Simulation summary

Formula & Symmetry & System & Method & Remark & Volume [Å^3/atom] & measured \\
\hline
LaRhAu2 & I4/mmm & - & GGA-PBEsol & - & 19.1 & - \\
Ir$_{2}$O$_{8}$PdPt & No. 71 & - & r²SCAN & - & 10.8 & - \\
Ag$_{2}$Pd$_{2}$Zn & No. 139 & - & HISS & - & 15.7 & - \\
Al$_{2}$BaO$_{9}$Sr$_{2}$Zr & No. 164 & +0.5% (0001) biaxial strain & HSE & - & 12.3 & - \\
CsGe$_{2}$KPd & No. 187 & +2% (10-10) biaxial strain & SOGGA & - & 41.7 & - \\
La3GdY4Bi4 & C2/m & - & HSE & - & 30.7 & - \\
Cu$_{4}$HfZn & No. 216 & - & LDA & - & 12.7 & - \\
GeMg$_{4}$Mn$_{4}$Si$_{3}$ & No. 107 & - & TM & not the ground state; doubtful: the cell isn't fully relaxed & 15.3 & - \\
Zr8CuAgGa2 & P422 & - & HSE & - & 20.3 & - \\
LaLuS2F2 & C2/m & - & r²SCAN & - & 17.8 & - \\
GeHfO$_{8}$Si$_{2}$ & No. 35 & - & PET-OMAD-S (machine-learned potential) & - & 9.3 & - \\
barium orthostannate & No. 55 & - & rigid-ion Morse (force field) & doubtful: it relaxed to a cell whose proportions differ from the given one's by over 8% & 16.9 & Ba2SnO4 (I4/mmm): volume = 16.17 Å³/atom (diffraction) \\